3C-SiC (F-43m): calculated and measured properties

### Density
| source | value | notes |
|---|---|---|
| PBE+D3(BJ) | 3.238 g/cm³ | calculated |
| HSEsol | 3.27 g/cm³ | calculated |
| HSE06 | 3.24 g/cm³ | calculated |
| r2SCANh | 3.24 g/cm³ | calculated |
| LDA | 3.258 g/cm³ | calculated |
| GGA-PBE | 3.17 g/cm³ | calculated |
| rVV10 | 3.139 g/cm³ | calculated |
| r2SCAN+rVV10 | 3.23 g/cm³ | calculated |
| GGA-PBEsol | 3.215 g/cm³ | calculated |
| r²SCAN | 3.22 g/cm³ | calculated |
| rev-vdW-DF2 | 3.186 g/cm³ | calculated |
| measured | 3.21 g/cm³ | β, cubic, theoretical |
| measured | 3.217 g/cm³ | β, zincblende, x-ray |
| measured | 3.22 g/cm³ | 3C, 300 K |

### Direct gap
| source | value | notes |
|---|---|---|
| PBE+D3(BJ) | 4.55 eV | calculated |
| HSE06 | 5.73 eV | calculated |
| GW (G0W0 from PBE) | 5.61 eV | calculated |
| GGA-PBE | 4.53 eV | calculated |
| rVV10 | 4.69 eV | calculated |
| r2SCAN+SOC | 5.03 eV | calculated |
| GW (G0W0 from r2SCAN) | 5.87 eV | calculated |
| revPBE | 4.56 eV | calculated |
| GGA-PBEsol | 4.44 eV | calculated |
| GW (G0W0 from PBEsol) | 5.60 eV | calculated |
| MGGAC | 5.38 eV | calculated |
| GW (G0W0 from LDA) | 5.68 eV | calculated |
| B3PW91 | 6.19 eV | calculated |
| LDA | 4.53 eV | calculated |
| measured | 6.0 eV | smallest direct gap, 3C, 298 K |
| measured | 5.8 eV | smallest direct gap, 3C, X5v-X1c critical point transition, assigned with band calculation, reflectivity |

### C11
| source | value | notes |
|---|---|---|
| GGA-PBEsol | 389.6 GPa | calculated |
| PET-MAD-S 1.6 (machine-learned potential) | 355.7 GPa | calculated |
| HSE06 | 416 GPa | calculated |
| MACE-MPA-0 (machine-learned potential) | 341.4 GPa | calculated |
| PBE0 | 418 GPa | calculated |
| PET-OMat-S (machine-learned potential) | 384.2 GPa | calculated |
| LDA | 403 GPa | calculated |
| MACE-MPA-0+D3(BJ) (machine-learned potential) | 349.3 GPa | calculated |
| SCAN | 414 GPa | calculated |
| GGA-PBE | 383.4 GPa | calculated |
| r²SCAN | 414.2 GPa | calculated |
| LAK | 417.9 GPa | calculated |
| HSEsol | 421 GPa | calculated |
| BLYP | 378 GPa | calculated |
| measured | 395 GPa | - |
| measured | 390 GPa | cubic |
| measured | 399 GPa | 3C, Brillouin spectroscopy |

### Debye temperature
| source | value | notes |
|---|---|---|
| EDIP (force field) | 1040 K | calculated |
| GGA-PBEsol | 1147 K | calculated |
| RPBE | 1128 K | calculated |
| HSE06 | 1189 K | calculated |
| r2SCAN+D4 | 1184 K | calculated |
| r2SCANh | 1203 K | calculated |
| B3LYP | 1197 K | calculated |
| PBE0 | 1191 K | calculated |
| GGA-PBE | 1148 K | calculated |
| WC | 1153 K | calculated |
| r²SCAN | 1196 K | calculated |
| optB86b-vdW | 1138 K | calculated |
| rVV10 | 1145 K | calculated |
| r2SCAN+rVV10 | 1181 K | calculated |
| measured | 1200 K | 3C, quoted as acoustic-phonon Debye temperature, approximate |

### Formation energy
| source | value | notes |
|---|---|---|
| r2SCANh | -0.316 eV/atom | calculated |
| LDA | -0.266 eV/atom | calculated |
| HSE06 | -0.275 eV/atom | calculated |
| r²SCAN | -0.299 eV/atom | calculated |
| WC | -0.265 eV/atom | calculated |
| MACE-MPA-0+D3(BJ) (machine-learned potential) | -0.325 eV/atom | calculated |
| GGA-PBEsol | -0.272 eV/atom | calculated |
| GGA-PBE | -0.271 eV/atom | calculated |
| vdW-DF3-opt2 | -0.267 eV/atom | calculated |
| OFR2 | -0.258 eV/atom | calculated |
| PBE+D3 | -0.277 eV/atom | calculated |
| RPA@r2SCAN | -0.346 eV/atom | calculated |
| PBE0 | -0.28 eV/atom | calculated |
| BEEF-vdW | -0.22 eV/atom | calculated |
| measured | -65.3 kJ/mol, or -0.338 eV/atom | formation enthalpy, β, cubic, 298 K |
| measured | -62.7 kJ/mol, or -0.325 eV/atom | formation enthalpy, 3C, 298 K |
| measured | -73.1 kJ/mol, or -0.379 eV per atom | formation enthalpy, give or take 0.033, at 298 K |

### Pressure slope of the gap
| source | value | notes |
|---|---|---|
| r²SCAN | -2.9 meV/GPa | calculated |
| measured | -4 meV/GPa | 3C, indirect gap, initial slope at zero pressure, corrected for TO(X) phonon shift, optical absorption |
| measured | -3.4 meV/GPa | 3C, reanalysed experimental data, absorption edge |